Compound & Space group & Case & Theory & Result & observed \\
\hline
TiOsIrAl & F-43m & - & B3LYP & computed smallest direct gap 1.603 eV & - \\
GaAl2As2Sb & Cm & - & PET-OMat-S (machine-learned potential) & elastic Debye temperature 322.2 K & - \\
Sc3NiCu2 & Cmmm & -3% isotropic strain within the (001) plane & hybrid DFT (HSE06) & density of states within about 0.2 eV of the Fermi level 0.536 states/eV per atom; mean in-plane stress, positive in tension -4.746 GPa & - \\
Ca4BiTe2Br & I4/mmm & at 2 GPa & DFT (LDA) & lowest optical phonon at the zone centre (negative if imaginary) 53.04 cm⁻¹ & - \\
Ta8Si3C & P422 & - & DFT (PBEsol) & density of states within about 0.4 eV of the Fermi level 0.524 states/eV per atom & - \\
CdZn2Te3 & Cc & - & MN15-L & hole mass (harmonic mean over directions) 0.224 m_e & - \\
VMo3N4 & P-6m2 & - & PET-OMat-S (machine-learned potential) & bulk modulus 349 GPa & - \\
Zr3O & R-3c & - & rSCAN & volume 18 Å³ per atom & volume 17.83 Å³/atom (diffraction) \\